r²SCAN predicts that the Sc_Ta defect in tetragonal ZrTa4 (I4/m) (1 in 20) has a lattice constant a of 7.566 angstrom, a unit-cell edge length c of 3.348 angstrom, an average of the 14 shortest interatomic distances from the doping site of 3.157 angstrom and a volume change per atom of 0.950 %.

As measured, CuCNS (R3m) has a = 3.856, c = 16.453 Å (β, 3R, single crystal, X-ray diffraction). r²SCAN gives 3R β-CuCNS (R3m) a lattice constant a of 3.785 angstrom and a unit-cell edge length c of 16.38 angstrom.

r²SCAN predicts that the Ti_Sc defect (site 1 of 2) in monoclinic scandium(III) selenide (C2/c) (1 in 12) has a lattice constant a of 6.696 angstrom, a lattice constant b of 11.49 angstrom, a unit-cell edge length c of 6.611 angstrom, an average of the 6 shortest interatomic distances from the doping site of 2.648 angstrom and a volume change per atom of -1.050 %.

r²SCAN gives the Br_I defect in tetragonal copper(I) tetraiodomercurate(II) (P-42m) (1 in 16) a lattice constant a of 6.075 angstrom, a unit-cell edge length c of 6.312 angstrom, an average of the 3 shortest interatomic distances from the doping site of 2.575 angstrom and a volume change per atom of -1.025 %.

r²SCAN gives trigonal Zr3Cr8Al (P3m1) a lattice constant a of 4.987 angstrom and a unit-cell edge length c of 8.018 angstrom.

As measured, Li3CeBi2 (P-3m1) has a = 4.679, c = 7.478 Å (200 K, diffraction). GGA-PBEsol predicts that trigonal Li3CeBi2 (P-3m1) has a lattice constant a of 4.653 angstrom, a unit-cell edge length c of 7.367 angstrom, a D_calc of 6.960 g/cm3, an avg. NN distance r_NN of 2.884 angstrom and a minimum distance between any two atoms of 2.785 angstrom.

r²SCAN predicts that Fe2Co (I4/mmm) has a lattice constant a of 2.830 angstrom and a unit-cell edge length c of 8.626 angstrom.

r²SCAN predicts that Br substituting for S in CuBSSe (I212121) (1 in 8) has a lattice constant a of 5.123 angstrom, a lattice constant b of 5.258 angstrom, a unit-cell edge length c of 9.417 angstrom and a volume change per atom of 2.868 %.

r²SCAN predicts that the Au_Ga defect (4-fold site) in tetragonal Sr2ZnGa3Al4 (P-4m2) (1 in 12) has a lattice constant a of 4.346 angstrom, a unit-cell edge length c of 11.09 angstrom, an average of the 4 shortest interatomic distances from the doping site of 2.560 angstrom and a volume change per atom of -0.141 %.

r²SCAN gives Ti2Cu3Al (P63/mmc) a lattice constant a of 4.945 angstrom and a unit-cell edge length c of 7.879 angstrom.

r2SCAN+rVV10 predicts that trigonal Mo8Cr4S8AsSe15 (P3m1) has a lattice constant a of 6.586 angstrom and a unit-cell edge length c of 19.32 angstrom.

r²SCAN gives the Al_Mg defect (site 1 of 5) in trigonal Mg5Zn3O8 (P3m1) (1 in 15) a lattice constant a of 3.450 angstrom, a unit-cell edge length c of 17.29 angstrom, an average of the 5 shortest interatomic distances from the doping site of 1.894 angstrom and a volume change per atom of 0.376 %.

r²SCAN gives Sb substituting for Si in HfGeSiN4 (I212121) (1 in 4) a lattice constant a of 6.319 angstrom, a lattice constant b of 7.310 angstrom, a unit-cell edge length c of 7.146 angstrom, an average of the 4 shortest interatomic distances from the doping site of 2.114 angstrom and a volume change per atom of 6.104 %.

r²SCAN predicts that the Al_B defect in orthorhombic Pd2B (Pnnm) (1 in 8) has a lattice constant a of 4.574 angstrom, a lattice constant b of 5.334 angstrom, a unit-cell edge length c of 3.202 angstrom, an average of the 6 shortest interatomic distances from the doping site of 2.490 angstrom and a volume change per atom of 2.673 %.

r²SCAN predicts that orthorhombic RbNa2H3 (Immm) has a lattice constant a of 3.871 angstrom, a lattice constant b of 4.742 angstrom and a unit-cell edge length c of 11.94 angstrom.

r²SCAN gives Sc substituting for Y (site 3 of 3) in MgY3Ag4 (P4/mmm) (1 in 12) a lattice constant a of 4.999 angstrom, a unit-cell edge length c of 7.149 angstrom, an average of the 8 shortest interatomic distances from the doping site of 2.989 angstrom and a volume change per atom of -1.012 %.

HSE gives the I_Se defect (3-fold site) in gamma-Sr2GeSe4 (1 in 16) a lattice constant a of 10.75 angstrom, a lattice constant b of 10.66 angstrom, a unit-cell edge length c of 7.449 angstrom, an average distance from the dopant site to its nearest neighbor of 3.073 angstrom and a volume change per atom of 3.109 %.

r²SCAN gives the K_Ba defect in cubic Ba2HfTaO6 (Fm-3m) (1 in 8) a lattice constant a of 8.247 angstrom, an average of the 12 shortest interatomic distances from the doping site of 2.945 angstrom and a volume change per atom of -0.702 %.

r²SCAN predicts that ZrPtIn5 (P4/mmm) has a lattice constant a of 4.627 angstrom and a unit-cell edge length c of 7.254 angstrom.

r²SCAN gives trigonal TaWGe (P31m) a lattice constant a of 7.051 angstrom and a unit-cell edge length c of 3.328 angstrom.

As measured, HfSe3 (P21/m) has a = 5.379 Å (295 K, powder X-ray diffraction, on the paper's own axes). r2SCAN+D3(BJ) predicts that monoclinic hafnium triselenide (P2_1/m) has a lattice constant a of 5.397 angstrom, a lattice constant b of 3.723 angstrom and a unit-cell edge length c of 9.457 angstrom.

r²SCAN predicts that the As_S defect (site 2 of 3) in trigonal Pb5SnS3Se3 (P3m1) (16.7% As) has a lattice constant a of 4.256 angstrom, a unit-cell edge length c of 21.11 angstrom, an average of the 6 shortest interatomic distances from the doping site of 2.946 angstrom and a volume change per atom of -0.331 %.

Experimentally, Mo3Co2N (P4132) has a = 6.665 Å (diffraction). r²SCAN gives β-Mn-type Mo3Co2N a lattice constant a of 6.637 angstrom.

r²SCAN gives the Cr_Fe defect (site 4 of 4) in monoclinic Fe4Co5Ni7 (P2/m) (1 in 8) a lattice constant a of 5.034 angstrom, a lattice constant b of 4.974 angstrom, a unit-cell edge length c of 6.996 angstrom, an average of the 12 shortest interatomic distances from the doping site of 2.512 angstrom and a volume change per atom of 0.396 %.

r²SCAN predicts that rhombohedral SrCaPtAl (R3m) has a lattice constant a of 4.302 angstrom, a unit-cell edge length c of 23.73 angstrom, a D_calc of 4.582 g/cm3, an avg. NN distance r_NN of 2.860 angstrom and a minimum distance between any two atoms of 2.484 angstrom.

r2SCAN+D3(BJ) gives monoclinic BiAt (C2/m) a lattice constant a of 15.19 angstrom, a lattice constant b of 4.419 angstrom and a unit-cell edge length c of 10.81 angstrom.

In experiments on CuAlS2 (I-42d), a = 5.323 Å. r²SCAN gives chalcopyrite CuAlS2 (I-42d) a lattice constant a of 5.296 angstrom and a unit-cell edge length c of 10.47 angstrom.

r²SCAN gives tetragonal MgPb2S2Se (I4/mmm) a lattice constant a of 4.136 angstrom and a unit-cell edge length c of 17.49 angstrom.

r²SCAN predicts that Cl substituting for Se (site 3 of 3) in Li2Ta2Se3S (P3m1) (1 in 12) has a lattice constant a of 3.440 angstrom, a unit-cell edge length c of 13.55 angstrom, an average of the 6 shortest interatomic distances from the doping site of 2.692 angstrom and a volume change per atom of -0.340 %.

r²SCAN predicts that Ru substituting for Fe in FeIr2Pt (I-4m2) (1 in 8) has a lattice constant a of 3.838 angstrom, a unit-cell edge length c of 7.653 angstrom, an average of the 12 shortest interatomic distances from the doping site of 2.715 angstrom and a volume change per atom of 0.192 %.

r²SCAN predicts that trigonal Zr3InCN (P-3m1) has a lattice constant a of 3.327 angstrom and a unit-cell edge length c of 20.21 angstrom.

r²SCAN predicts that monoclinic InAl4PAs4 (Cm) has a lattice constant a of 13.41 angstrom, a lattice constant b of 4.039 angstrom and a unit-cell edge length c of 9.919 angstrom.